Calculated properties

When Sn5Ge4Pb3 in No. 156 is calculated with PBEsol, the computed Eg is 0.00 eV.

When SnMgSe2 in P63mc (-0.8% uniaxial strain along [1-100]) is calculated with rVV10, the lowest optical-branch frequency at the BZ center (negative for an imaginary mode) is 20.19 cm⁻¹.

We ran PET-OMAD-S (machine-learned potential) on NbTi2C2 in R-3m and found that its mean atomic volume is 12.2 Å^3/atom.

When InAl2Y6Mg3 in No. 71 (+3% shear strain between [010] and [001]) is calculated with PBEsol (remark: without LO-TO splitting), the maximum zone-center phonon frequency (no LO-TO splitting) is 253 cm⁻¹.

When La3P2S in No. 164 is calculated with PBEsol, the heat of formation is -1.84 eV atom⁻¹.

We ran r²SCAN on BaSrAgZn in R3m and found that its near-Fermi-level density of states (DOS, window half-width ≈ 0.2 eV) is 0.833 states/eV per atom, its ħω_p (directional average) is 3.637 eV, its in-plane Drude plasma frequency is 3.803 eV, its ħω_p,c is 3.279 eV, its directionally averaged resistivity–mean free path product is 18.95 10⁻¹⁶ Ω m² and its resistivity–mean free path product in the basal plane is 17.21 10⁻¹⁶ Ω m².

When B19 WIr in Pmma (+1.6% biaxial strain in the (001) plane) is calculated with r²SCAN, the near-Fermi-level density of states (DOS, window half-width ≈ 0.2 eV) is 0.589 states/eV per atom, the average Fermi velocity is 5.982 10⁵ m/s, the E(ε) − E(0) is 17.01 meV/atom and the half-trace of the in-plane stress tensor (compression negative) is 11.34 GPa.

We ran r²SCAN on IrCsTe2 in No. 164 and found that its computed min. direct gap is 1.418 eV.

When Mn2CaNP in No. 63 is calculated with r²SCAN (remark: doubtful), the mean atomic volume is 13.6 Å^3/atom.

We ran GW (G₀W₀@HSE06) on Sn3SSe5 in R3 and found that its computed min. direct gap is 1.808 eV. In experiments on Sn3SSe5 (alloy, P-3m1), the optical gap is 1.41 eV (300 K, piezoreflectance).

When diamond (C) (-1.2% biaxial strain in the (110) plane) is calculated with r²SCAN (remark: without LO-TO splitting), the maximum zone-center phonon frequency (no LO-TO splitting) is 1368 cm⁻¹. Experimentally, unstrained C (diamond, Fd-3m) has a highest zone-centre phonon of 1332 cm⁻¹ (single crystal, T2g, Raman).

When In5P2N2Sb in No. 8 is calculated with PET-OMat-S (machine-learned potential), the Hill shear modulus is 29.84 GPa, the aggregate Young's modulus Y (VRH) is 77.93 GPa, the largest normal-mode wavenumber at the simulation cell's Brillouin-zone center is 476.2 cm⁻¹, the ν_VRH is 0.306, the Vickers hardness (empirical model) is 4.505 GPa and the longitudinal sound velocity vl (polycrystalline) is 4.353 km s⁻¹.

We ran TASK on GaNbO4 in I-4 (remark: doubtful) and found that its direction-averaged hole mass mh (harmonic mean) is 4.305 m_0.

We ran HSE06 on Cd2HgZnS4 in P3m1 and found that its mean atomic volume is 24.2 Å^3/atom.

When ZnSiAs2 in No. 160 is calculated with PBEsol, the ρ is 4.684 g/cm^3, the mean nearest-neighbor separation is 2.358 Å, the length of lattice vector a is 3.947 Å, the c-axis lattice parameter is 19.18 Å and the Si-site bond length averaged over the 4 nearest neighbours is 2.433 Å. When ZnSiAs2 (chalcopyrite, I-42d) is measured, the density is 4.7 g/cm³.

We ran OFR2 on ordered Ga0.2Al0.8Sb in No. 8 and found that its heat of formation is -0.21 eV atom⁻¹.